First-principles data

Calculations on SnSi2 (P-3m1) with HSE06 yield a calculated smallest direct gap of 0.546 eV.
With RPBE, we obtain for rhombohedral BiLi2NbO6 (No. 146) a calculated smallest direct gap of 1.725 eV.
With PBEsol, we obtain for ceria (CeO2) (Fm-3m) (+0.5% biaxial strain in the (111) plane) a calculated smallest direct gap of 2.038 eV. In experiments on unstrained CeO2 (fluorite, Fm-3m), the smallest direct gap is 3.37 eV (powder, diffuse reflectance).
With PBE0@PBE, we obtain for tetragonal bismuth oxysulfide (No. 139) a calculated smallest direct gap of 2.927 eV.
With HSE06@PBE, we obtain for trigonal cesium hexafluorostannate (No. 164) a calculated smallest direct gap of 7.595 eV.
Calculations on HfTi3O8 (C2/m) with PBE yield a calculated smallest direct gap of 2.010 eV.
Calculations on tetragonal Ba4Hf3O10S2Zr (No. 99) ((001)-plane biaxial strain: +1%) with HSE06@PBE yield a calculated smallest direct gap of 3.508 eV.
Calculations on monoclinic CdMg3Se8Zn4 (No. 6) with HSE06@PBE yield a calculated smallest direct gap of 2.312 eV.
Calculations on CuBiCl4 (C2/m) with LDA yield a calculated smallest direct gap of 0.630 eV.
With PBEsol0, we obtain for orthorhombic AsCuK2 (No. 63) (at a pressure of 4.5 GPa) a calculated smallest direct gap of 2.648 eV.
With HSE06@PBE, we obtain for tetragonal BaO6SnZr2 (No. 123) a calculated smallest direct gap of 4.289 eV.
With GW (G0W0@PBE), we obtain for 4H-silicon carbide ((0001)-plane biaxial strain: -1%) a calculated smallest direct gap of 4.248 eV. When unstrained SiC (3C, F-43m) is measured, the smallest direct gap is 6.0 eV (298 K).
With HSE03, we obtain for trigonal Ge2SbScTe5 (No. 156) ((0001)-plane biaxial strain: +1.5%) a calculated smallest direct gap of 0.565 eV.
With PBE, we obtain for Hf2SnSiO8 (I-4m2) a calculated smallest direct gap of 3.368 eV.
Calculations on cubic strontium hafnate (No. 221) (at a pressure of 3 GPa) with GW (G0W0@PBE) yield a calculated smallest direct gap of 5.850 eV. When SrHfO3 (Pnma) is measured, the band gap is 6.1 eV (film, spectroscopic ellipsometry).
With GW (G0W0@PBE), we obtain for rhombohedral BiSSbTe2 (No. 160) a calculated smallest direct gap of 0.260 eV.